Simulation summary

Compound & Space group & System & experimental value & Theory & Calculated band gap [eV] \\
\hline
1T-niobium disulfide & - & +2.4% [1$\bar{1}$00] uniaxial strain & unstrained NbS2 (P63/mmc): band gap 0 eV (a metal, no gap) & HSE06+D3(BJ) & 0.0 \\
orthorhombic CdHg$_{4}$SeTe$_{4}$ & Imm2 & - & - & optB88-vdW & 0.0 \\
Sc2IrNi2Pt & C2/m & - & - & r2SCAN & 0.0 \\
VTe2 & P-6m2 & on the lattice of MoTe2 & - & mBEEF & 0.3 \\
monoclinic benzene (C6H6) & P21/c & at 2 GPa & - & rMGGAC & 4.6 \\
trigonal LaAgSeSO$_{8}$ & P3m1 & +2.4% isotropic strain within the (0001) plane & - & HSEsol & 4.7 \\
tetragonal CoIn$_{3}$ & P4$_{2}$/mnm & -0.8% isotropic strain within the (100) plane & - & LDA & 0.0 \\
tetragonal SrNiCoSn$_{2}$ & P4/nmm & -0.5% isotropic strain within the (001) plane & - & r2SCAN & 0.0 \\
orthorhombic H$_{4}$Hg$_{2}$N$_{2}$BrCl & Pmm2 & - & - & SCAN+rVV10 & 2.5 \\
monoclinic Mn$_{2}$Ag$_{5}$Ga & P2/m & - & - & PBEsol & 0.0 \\
β-zirconium & - & - & band gap 0 eV (β (bcc), metallic, no gap) & PBEsol+SOC & 0.0 \\
aluminum & - & pressurized to 5 GPa & Al (Fm-3m) at ambient pressure: band gap 0 eV (a metal, no gap) & TM & 0.0 \\
orthorhombic Ti$_{5}$Pb & Cmmm & using the Ti$_{5}$Ge cell parameters & - & r2SCAN & 0.0 \\
trigonal Ga$_{3}$AlSe$_{3}$S & P3m1 & +0.75% isotropic strain within the (0001) plane & - & LDA & 1.0 \\
hexagonal Al$_{4}$SnC$_{2}$Se & P$\bar{6}$m2 & - & - & HSE06 & 0.0 \\
Cs2RhCl4IBr & I4mm & - & - & BEEF-vdW & 0.0 \\